We ran WC on CaIn2Si2 (P4mm) (+2% (001) biaxial strain) and found that its density of states within about 0.2 eV of the Fermi level is 0.219 states/eV per atom. We ran LDA on SnC7 (Cm) and found that its density of states within about 0.2 eV of the Fermi level is 0.216 states/eV per atom. When LiIrIn2 (Fm-3m) is calculated with LDA+SOC, the density of states within about 0.2 eV of the Fermi level is 0.366 states/eV per atom and the mean Fermi velocity is 8.419 10⁵ m/s. We ran MS2 on TaWCo6 (P-6m2) and found that its density of states within about 0.2 eV of the Fermi level is 0.837 states/eV per atom. We ran GFN1-xTB (tight binding) on Ge2SiC (P3m1) (at 0.5 GPa) and found that its density of states within about 0.2 eV of the Fermi level is 0.452 states/eV per atom and its mean Fermi velocity is 5.250 10⁵ m/s. When GdN (Fm-3m) is measured, the ordered moment is 7 μB (film, 79.4 nm, for Gd, SQUID saturation magnetisation). We ran PBE on GdN (Fm-3m) (-1.5% (001) biaxial strain) and found that its density of states within about 0.2 eV of the Fermi level is 0.061 states/eV per atom, its spin polarisation near the Fermi level is 70.71 % and its largest spin moment on one atom is 6.940 μB. We ran LDA on CuO2 (Cmcm) (at 5 GPa) and found that its density of states within about 0.2 eV of the Fermi level is 0.846 states/eV per atom. When W2IrCo5 (Amm2) is calculated with PBEsol, the density of states within about 0.2 eV of the Fermi level is 0.755 states/eV per atom, the spin polarisation near the Fermi level is -0.72 % and the largest spin moment on one atom is 0.514 μB. We ran LDA on ZrTaCN (P4/mmm) (+1.6% uniaxial strain along [001]) and found that its density of states within about 0.2 eV of the Fermi level is 0.344 states/eV per atom and its mean Fermi velocity is 8.353 10⁵ m/s. We ran rVV10 on PtNi3Si4 (Pm) (under +3.38% shear between [100] and [010]) and found that its density of states within about 0.2 eV of the Fermi level is 0.326 states/eV per atom, its energy relative to the unstrained cell is 4.505 meV/atom and its shear stress is 3.208 GPa. When TaGe (F-43m) is calculated with r2SCAN+rVV10, the density of states within about 0.2 eV of the Fermi level is 0.678 states/eV per atom and the mean Fermi velocity is 4.412 10⁵ m/s. When WVN2 (P-3m1) is calculated with AM05, the density of states within about 0.2 eV of the Fermi level is 0.481 states/eV per atom and the mean Fermi velocity is 5.037 10⁵ m/s.